[HSE] trigonal La₆Co₂Mn (space group No. 162): ΔEf = 0.47 eV atom⁻¹
[MS1] triclinic ScZr₂NbC₄ (space group No. 2): electronic DOS in a window of about ±0.4 eV centered on the Fermi energy = 0.156 states/eV per atom
[GGA-PBEsol] rhombohedral ZnSc₄As₄S (space group No. 160): ΔEf = -0.78 eV atom⁻¹
[EAM (force field)] tetragonal Ni₃Cu₅ (space group No. 99): single-crystal elastic constant C44 = 92.86 GPa, ν_VRH = 0.324, longitudinal acoustic velocity (polycrystalline average) = 5.102 km s⁻¹, transverse elastic wave velocity in the polycrystal = 2.603 km s⁻¹, elastic-constant Debye temperature TD = 383.5 K
[HSE] YFe4Cu3O12 (space group Im-3), spins up-up-down-down: net spin moment = 0.00 μ_B/atom
[HSE06+D3] rhombohedral SiCl₃ (space group No. 148): mean atomic volume = 31.5 Å³ per atom
[HSE06+D3] triclinic C₄H₅N₃Se (space group No. 2), at 1.5 GPa (remark: doubtful: the cell isn't fully relaxed): theoretical smallest valence-to-conduction band gap at the same k-point = 4.535 eV
[MACE-MPA-0 (machine-learned potential)] SiO2 (space group I41/amd): mean atomic volume = 20.4 Å³ per atom [expt.: SiO2 (P3121): volume 12.58 Å³/atom (diffraction)]
[LDA] tetragonal Mo₂RhCo (space group No. 123) (remark: doubtful: the average over energy may be far from the value at the Fermi level itself, and can even change the other way): electronic DOS in a window of about ±0.2 eV centered on the Fermi energy = 0.662 states/eV per atom
[GGA-PBEsol] orthorhombic LaZn₄Ga₂ (space group No. 65): elastic-constant Debye temperature TD = 303.5 K
[PBEsol+D3(BJ)] monoclinic Ag₂CdSiS₂Se₂ (space group No. 5): electron band mass = 0.14 m₀
[r²SCAN] monoclinic Bi₂Te₃O₁₀ (space group No. 15), -2.25% biaxial strain in the (001) plane: mean atomic volume = 15.7 Å³ per atom